Simulation summary

Formula & Space group & Case & Theory & Remark & Result & experiment \\
\hline
MgZnO2 & Pmc21 & - & DFT (LDA) & - & electron effective mass 0.27 m_0 & - \\
AsW & P6$_3$mc & - & DFT (LDA) & doubtful & average Fermi velocity 3.571 10⁵ m/s & - \\
MgO$_8$Zn$_7$ & R3m & -0.5% (10$\bar{1}$0) biaxial strain & DFT (PBE) & - & cell volume per atom 12.3 Å3/atom & - \\
Janus SnSSe & P3m1 & +1.6% biaxial strain in the (0001) plane & PET-OMat-S+D3(BJ) (machine-learned potential) & - & energy relative to the unstrained structure 3.540 meV per atom; avg. in-plane stress (+ = tension) 1.398 GPa & - \\
RbK5Cl6 & C2/m & +2.25% biaxial strain in the (100) plane & DFT (PBEsol) & - & harmonic mean of the directional hole effective masses 1.596 m_0; energy relative to the unstrained structure 2.200 meV per atom; avg. in-plane stress (+ = tension) 0.536 GPa & - \\
BaO$_6$SrZr$_2$ & Pmm2 & - & r2SCAN0 & - & computed VBM–CBM gap 5.97 eV & - \\
beta-N$_4$Si$_3$ & - & pressure: 15 GPa & DFT (r2SCAN) & - & cell volume per atom 9.9 Å3/atom & N4Si3 (P63/m) at ambient pressure: volume = 10.40 Å³/atom (295 K, diffraction) \\
BrHg & I4/mmm & applied [110]–[001] shear of +2.25% & rev-vdW-DF2 & doubtful: the k-points may have missed a band edge, or a crossing of bands & computed VBM–CBM gap 1.57 eV & - \\